First-principles data

crystal & space group & case & theory & remark & volume [Å³/atom] & expt. \\
\hline
rock-salt ZrN & Fm-3m & -2.4% uniaxial strain along [001] & PBE & - & 11.9 & unstrained ZrN (Fm-3m): volume = 11.99 Å³/atom (diffraction) \\
Ge2Ga2O5 & P-3m1 & at 0.5 GPa & LDA & - & 11.2 & - \\
YInTeSe & R3m & - & PBEsol & - & 29.4 & - \\
AuNiSn$_2$ & P-6m2 & - & SCAN & - & 19.1 & - \\
InGaAlP$_3$ & Imm2 & +2% biaxial strain in the (001) plane & GFN1-xTB (tight binding) & - & 23.5 & - \\
C15 NbCo2 & Fd-3m & -1% biaxial strain in the (001) plane & PBE & - & 12.5 & unstrained NbCo2 (Fd-3m): volume = 12.95 Å³/atom (diffraction) \\
WP & I4$_1$md & - & PBEsol & - & 14.3 & WP (Pnma): volume = 14.39 Å³/atom (diffraction) \\
Co$_2$Ni$_3$Si$_{10}$ & C2/m & -1% biaxial strain in the (001) plane & PBE & - & 12.9 & - \\
SiC & Imm2 & - & PET-OMAD-S (machine-learned potential) & - & 11.2 & SiC (R3m): volume = 10.33 Å³/atom (diffraction) \\
GaB$_2$N$_2$P & Amm2 & - & r²SCAN+rVV10 & - & 13.0 & - \\
Ca$_3$CTe & Pm-3m & - & TPSS & - & 25.5 & - \\
Zr$_2$HfS$_6$ & I4/mmm & at 6 GPa & PET-OMAD-S (machine-learned potential) & - & 18.6 & - \\
ordered W$_{0.5}$Mo$_{0.5}$S$_2$ & P-6m2 & +1.2% biaxial strain in the (0001) plane & GFN1-xTB (tight binding) & doubtful: it relaxed to a cell whose proportions differ from the given one's by over 8% & 17.7 & - \\
ordered Hf$_{0.5}$Zr$_{0.5}$GeO$_4$ & I-4m2 & - & LDA & - & 11.5 & - \\
HfTaSi$_2$ & R-3m & -2% uniaxial strain along [11-20] & PBEsol & - & 17.5 & - \\
wurtzite InSb & P6$_3$mc & - & PET-MAD-S 1.6 (machine-learned potential) & - & 35.0 & InSb (F-43m): volume = 33.98 Å³/atom (diffraction) \\
ordered Mg$_{0.5}$Zn$_{0.5}$GeO$_3$ & R3 & +1.6% uniaxial strain along [0001] & PBEsol & - & 10.0 & - \\
GeSi$_2$N$_4$ & Pm & +1.5% uniaxial strain along [100] & PET-OMAD-S (machine-learned potential) & - & 11.2 & - \\
ordered Ge$_{0.125}$Si$_{0.875}$C & Cm & - & SevenNet-0 (machine-learned potential) & - & 10.7 & - \\
B2NSb & P-6m2 & - & LDA & - & 14.3 & - \\
ordered Zn$_{0.5}$Cd$_{0.5}$Cu$_2$SiSe$_4$ & Pm & - & PET-OMat-S+D3(BJ) (machine-learned potential) & - & 21.5 & - \\
Ta$_2$NbW$_3$ & Cmmm & -2% biaxial strain in the (001) plane & PET-OMAD-S (machine-learned potential) & - & 16.2 & - \\
SrCaHf2O6 & P4/mmm & - & PW91 & - & 14.0 & - \\
Se & P3$_1$21 & at 4.5 GPa & PET-OMAD-S (machine-learned potential) & - & 21.5 & Se (P3121) at ambient pressure: volume = 26.10 Å³/atom (diffraction) \\